DFT results

Q: What does PET-OMat-S+D3(BJ) (machine-learned potential) give for CuAl3P2Se2 (space group P-4m2) (+1% biaxial strain in the (001) plane)?
A: The energy difference ΔE with respect to the unstrained lattice is 1.355 meV atom⁻¹ and the mean in-plane normal stress in the tension-positive convention is 1.032 GPa.

Task: estimate the HSE06 hybrid DFT result for CsK2Co3Se6 (space group C2/m).
Answer: formation enthalpy -0.67 eV/atom

Q: What does GGA-PBEsol give for TiSi6C7 (space group R3m) (remark: without LO-TO splitting)?
A: The ω_max(Γ) is 909 cm^-1.

Task: estimate the r2SCAN meta-GGA result for RbKCaSnO4 (space group P2/m) (-1.5% (001) biaxial strain).
Answer: a-axis length 5.784 Å, b-axis length 3.295 Å, unit cell dimension c 6.550 Å, D_calc 4.808 g/cm^3, average nearest-neighbor distance 2.294 Å and d_min(Rb–first shell) 2.842 Å

Q: What does PET-OMat-S (machine-learned potential) give for La6InAgZn4 (space group I4/mmm) (+2.4% uniaxial strain along [001]) (remark: without LO-TO splitting)?
A: The ω_max(Γ) is 124 cm^-1.

Task: estimate the GGA-PBEsol result for Ta2NbN3 (space group P63/mmc).
Answer: mean atomic volume 10.6 Å3/atom

Q: What does r2SCAN meta-GGA give for Pb2HgSnS4 (space group Pmm2)?
A: The mean atomic volume is 24.7 Å3/atom.

Q: What does r2SCAN meta-GGA give for Li5AuO4 (space group C2/m)?
A: The lowest zone-center optical phonon frequency (negative if imaginary) is 177.8 cm^-1, the mean high-frequency relative permittivity is 3.583 and the direction-averaged n(0) is 1.893.

Task: estimate the r2SCAN meta-GGA result for Ti4WCo3 (space group P4/mmm).
Answer: lowest zone-center optical phonon frequency (negative if imaginary) 70.83 cm^-1

Q: What does DFT-LDA give for BaZnGa2Mg (space group I-4m2)?
A: The calculated E_gap is 0.00 eV.

Q: What does GGA-PBEsol give for LuYInGa (space group P4mm)?
A: The calculated E_gap is 0.00 eV.

Q: What does MACE-MPA-0 (machine-learned potential) give for MnTiF6 (space group Fm-3m) (-2% axial strain in the [111] direction)?
A: The lowest zone-center optical phonon frequency (negative if imaginary) is -26.29 cm^-1.

Q: What does SevenNet-0 (machine-learned potential) give for Ba2CdF6 (space group Immm) (remark: without LO-TO splitting)?
A: The ω_max(Γ) is 328 cm^-1.

Task: estimate the DFT-LDA result for Y2C electride ((0001) biaxial strain, ε_∥ = +1.6%, ε_⊥ = 0).
Answer: lowest zone-center optical phonon frequency (negative if imaginary) 133.2 cm^-1

Task: estimate the EAM (force field) result for ZrAuCu4 (space group F-43m) (+1.6% (111) biaxial strain).
Answer: mean atomic volume 14.0 Å3/atom

Task: estimate the HSE06 hybrid DFT result for PbCl2 (space group P21/m) (+0.5% (100) biaxial strain).
Answer: lowest zone-center optical phonon frequency (negative if imaginary) 34.36 cm^-1

Q: What does r2SCAN meta-GGA give for Sr2LuBiO6 (space group C2/m)?
A: The formation enthalpy is -2.67 eV/atom.

Q: What does r2SCAN-L give for VNb2TaC4 (space group Pmmm)?
A: The mean atomic volume is 10.8 Å3/atom.

Task: estimate the DD-RSH-CAM result for chalcopyrite-type ZnGeP2 (-1.5% (001) biaxial strain).
Answer: calculated direct gap E_g,dir 2.109 eV
Measurements on unstrained ZnGeP2 (chalcopyrite, I-42d) find a smallest direct gap of 2.37 eV (300 K, A transition, pseudodirect material).

Q: What does optPBE-vdW give for K2PtAs2 (space group Cmcm)?
A: The lowest zone-center optical phonon frequency (negative if imaginary) is 13.36 cm^-1.

Q: What does HSE06 hybrid DFT give for K2AuBr3Cl (space group Amm2)?
A: The incompressibility is 11 GPa.

Task: estimate the HSE06 hybrid DFT result for Mg2Cd3Se3Te2 (space group R3m) (-3.6% uniaxial strain along [0001], other dimensions held).
Answer: lowest zone-center optical phonon frequency (negative if imaginary) 22.03 cm^-1

Task: estimate the HSE06 hybrid DFT result for Sr2CuPdCl8 (space group Fmmm) (remark: not the ground state; doubtful: two programs disagree under PBEsol).
Answer: unit cell dimension c 12.63 Å

Task: estimate the SevenNet-l3i5 (machine-learned potential) result for InN (space group F-43m) (-4.5% (110) biaxial strain) (remark: without LO-TO splitting).
Answer: ω_max(Γ) 460 cm^-1
Measurements on InN (F-43m) find a highest zone-centre phonon of 457 cm⁻¹ (film, Raman scattering).